Calculated properties

1. zinc molybdate in P2₁/c, -1.5% equibiaxial strain in (001): MS0 theoretical band gap 4.53 eV; vs experiment: unstrained ZnMoO4 (wolframite, P2/c): band gap 3.22 eV
2. Mg₂Al₂Se₃Te₂ in P3̄m1: DFT-LDA theoretical band gap 1.66 eV
3. Ag3PtCu2Al2 in Fmmm: HSE theoretical band gap 0.00 eV
4. WV₂C₃ in Cm: optB88-vdW theoretical band gap 0.00 eV
5. KLa₂NbO₆ in C2/m, -2% equibiaxial strain in (001): HSEsol theoretical band gap 5.18 eV
6. AlGaAsSb in Cc: rSCAN theoretical band gap 1.29 eV
7. cobalt distannide in I4/mcm, under uniaxial strain of +2.4% in the [100] direction: LDA+SOC theoretical band gap 0.00 eV
8. MgHg3ZnTe5 in R3m, +1.2% uniaxial strain along [11-20]: HSE theoretical band gap 0.50 eV
9. La2C2SO in Cm: r²SCAN theoretical band gap 2.47 eV
10. KMgTeI in P3m1: mBEEF theoretical band gap 3.45 eV
11. Mg3Zn3S2Te4 in Cm: HSE theoretical band gap 2.22 eV
12. NbInSn in Cmcm, with the lattice vectors of ZrInSn: HSE theoretical band gap 0.00 eV
13. Sn₃Pb₂Si₃ in P3m1, +0.5% equibiaxial strain in (101̄0): PBEsol+D3(BJ) theoretical band gap 0.00 eV
14. AgCuAl₂Te₄ in I4̄: evGW0@r2SCAN theoretical band gap 2.07 eV
15. Mg₂HgO₃ in P4/nmm: HSE theoretical band gap 0.00 eV
16. MgPbSn₂Te₄ in P2/m, +3% equibiaxial strain in (001): HSE theoretical band gap 0.21 eV
17. NaLa₂CsTe₄ in P2/m: HSE theoretical band gap 2.18 eV
18. Cu2ScAlSe4 in I-42m, +0.5% biaxial strain in the (001) plane: r2SCAN+D3(BJ)+SOC theoretical band gap 1.39 eV
19. A15 V₃Pt, under uniaxial strain of -0.75% in the [110] direction: HSE theoretical band gap 0.00 eV; vs experiment: unstrained V3Pt (Pm-3n): band gap 0 eV (a metal, no gap)
20. r-boron nitride, P = 1.5 GPa: DFT-LDA theoretical band gap 3.83 eV; vs experiment: BN (3-layer polytype, R3m) at ambient pressure: optical gap 5.95 eV (8 K, micro-photoluminescence)
21. Sr₂IrCu in R3m: DFT-LDA theoretical band gap 0.00 eV
22. Ga₅N₃As₂ in R3m, P = 2.5 GPa: r2SCAN+D4 theoretical band gap 0.00 eV
23. vanadium ditelluride in P3̄m1, +3.6% shear deformation between [11̄00] and [0001]: HSE06+D3(BJ) theoretical band gap 0.00 eV
24. Rb₂LiAgThO₄ in Cm: HSE theoretical band gap 3.66 eV
25. ZrV₃C₄ in Pm3̄m: HISS+SOC theoretical band gap 0.00 eV
26. Zr2S in Cmcm: GFN1-xTB (tight binding) theoretical band gap 0.00 eV
27. Sr₂Ag₂Al in Immm: r²SCAN theoretical band gap 0.00 eV
28. Cd₄SSe₃ in P3m1: GGA-PBEsol theoretical band gap 0.58 eV
29. wurtzite boron phosphide in P6₃mc, uniaxially strained by +3% along [112̄0], zero transverse strain: GW (G₀W₀@HSE06) theoretical band gap 1.62 eV; vs experiment: unstrained BP (zinc blende, F-43m): band gap 2.0 eV
30. Zr₄Mo₄Al₃Ga in Amm2: mBEEF theoretical band gap 0.00 eV
31. ZrAuCl₆ in P1̄: HSE06+D3(BJ) theoretical band gap 0.00 eV
32. TeSe₂ in C2, under uniaxial strain of +1.6% in the [010] direction: LDA (VWN) theoretical band gap 0.84 eV